- tin cadmium oxide SnCdO₂ (space group P4mm): PBE+D3(BJ) hole conductivity effective mass (directional harmonic mean) 0.734 mₑ
- rock-salt YTe (space group Fm-3m): PBE cell volume per atom 29.3 A^3/atom; vs experimental value: volume = 28.57 Å³/atom (diffraction)
- ordered YIn₁.₅Al₀.₅N₃ (space group Cm), at the lattice parameters of Y₂Sc₃AlN₆: r2SCAN electron band mass 0.13 mₑ
- ZrTiVN3 (space group P3m1), -1% biaxial strain in the (11-20) plane: PBEsol DOS within ~0.2 eV of EF 0.488 states/eV per atom, E_strain 3.570 meV/atom, average in-plane stress (tensile positive) -5.787 GPa
- NaPb₃ intermetallic (space group P4/mmm), biaxial ε∥ = -2.25%, (110) plane: LDA (remark: doubtful) DOS within ~0.2 eV of EF 0.463 states/eV per atom, average band velocity magnitude at EF 6.120 10⁵ m/s, E_strain 2.737 meV/atom, average in-plane stress (tensile positive) -1.218 GPa
- A-type Lu₂O₃: PBEsol calculated density 10.57 g/cm^3, unit-cell parameter a 3.555 Å; vs experimental value: Lu2O3 (Ia-3): density = 9.41 g/cm³
- platinum palladium nickel silicide PtPd₂Ni₃Si₃ (space group Amm2), biaxial ε∥ = -0.8%, (010) plane: PBE distance from Si to its farthest first-shell neighbor 2.571 Å, out-of-plane strain ε⊥ for the (010) orientation 1.008 %
- lithium strontium iridium oxide LiSr₃IrO₆ (space group R-3c), biaxial ε∥ = +0.5%, (0001) plane: PBEsol DOS within ~0.4 eV of EF 0.401 states/eV per atom, electron spin polarization in an energy window around EF -47.74 %, maximum atom-resolved spin moment 1.069 Bohr magnetons, E_strain 0.381 meV/atom, average in-plane stress (tensile positive) 1.159 GPa
- strontium calcium cobalt oxide SrCa₂Co₂O₆ (space group I4/mmm): PBE+U unit-cell parameter a 3.882 Å, c 19.19 Å
- chromium niobium carbide Cr₂Nb₄C₃ (space group P-3m1): PET-OMat-S (machine-learned potential) single-crystal elastic constant C44 58.75 GPa, Poisson's ratio (Hill) 0.322, polycrystalline P-wave velocity 6.542 km s⁻¹, polycrystalline transverse sound velocity 3.351 km s⁻¹, Debye temperature from elastic constants 476.4 K
- ZrTiO4 (space group P21), -3% uniaxial strain along [010]: PET-OMat-S (machine-learned potential) E_strain 7.711 meV/atom, longitudinal stress in uniaxial tension (+) or compression (−) -7.461 GPa
- PdNi₂ intermetallic (space group Immm): PBEsol net spin moment 0.55 μ_B/atom
- HFeO₂ (space group P-1), under 6 GPa pressure: MS2 net spin moment 0.00 μ_B/atom
- ordered GaP₀.₅As₀.₅ (space group P3m1), at the lattice parameters of In₂PAs: PBEsol wavenumber of the lowest-lying optical phonon at the Brillouin zone centre (negative if imaginary) 54.70 cm⁻¹
- ordered LuGa₀.₅Al₀.₅O₃ (space group Cm): WC formation energy from the elements -3.04 eV per atom
- Al₂B₂N₃As (space group Amm2): PET-OMAD-S (machine-learned potential) wavenumber of the lowest-lying optical phonon at the Brillouin zone centre (negative if imaginary) -284.2 cm⁻¹
- SnSi₂O₆ (space group C222), biaxial ε∥ = +3%, (100) plane: HSE06@PBE calculated band gap 4.67 eV
- ordered Sc₀.₂₅In₀.₅Ga₀.₂₅N (space group Cmmm), uniaxial strain ε = +1.5% along [001]: PET-OMat-S (machine-learned potential) cell volume per atom 12.1 A^3/atom
- lead titanium oxide Pb₉TiO₁₁ (space group P4), -2.25% biaxial strain parallel to (001), zero out-of-plane strain: PBE+D3(BJ) mean nearest-neighbour (NN) spacing 2.191 Å, shortest center-to-vertex distance in the Pb coordination polyhedron 2.295 Å, distance from Pb to its farthest first-shell neighbor 2.412 Å
- ordered PtIn₁.₅Ga₀.₅ (space group P-4m2), under 3 GPa pressure: revPBE DOS within ~0.2 eV of EF 0.406 states/eV per atom
- Li2Cl3 (space group R-3c): r2SCAN DOS within ~0.2 eV of EF 1.079 states/eV per atom
- CoNiB (space group Fmmm), at 8 GPa: LDA net spin moment 0.20 μ_B/atom
- ZrTa₂ intermetallic (space group Fd-3m): WC DOS within ~0.2 eV of EF 1.906 states/eV per atom
- Ag₃Zn intermetallic (space group R-3m): PBEsol cell volume per atom 16.1 A^3/atom
- RbSr₃AsSe₂ (space group P4/mmm), biaxial ε∥ = -1%, (001) plane: AM05 cell volume per atom 35.7 A^3/atom
- Nb₂MoS₅Se, 2D form: PET-MAD-S 1.6 (machine-learned potential) formation energy from the elements -1.10 eV per atom
- ErPtCu₄ intermetallic (space group F-43m): LDA cell volume per atom 13.5 A^3/atom
- AgBGe (space group P63/mmc): MACE-MPA-0 (machine-learned potential) (remark: doubtful: it relaxed to a cell whose proportions differ from the given one's by over 8%; without LO-TO splitting) highest Γ-point phonon frequency 595 cm⁻¹
- SnSi3 (space group P-4m2): PBEsol cell volume per atom 23.2 A^3/atom
- Pb2HfNbO6 (space group P4/mmm): AM05 DOS within ~0.2 eV of EF 0.335 states/eV per atom
- CdI2-type HfS₂, biaxial ε∥ = -2%, (0001) plane: LDA cell volume per atom 20.0 A^3/atom
- Ge2SSe, sheet, +2% biaxial strain in its plane: PBEsol ionization potential (IP) 4.69 eV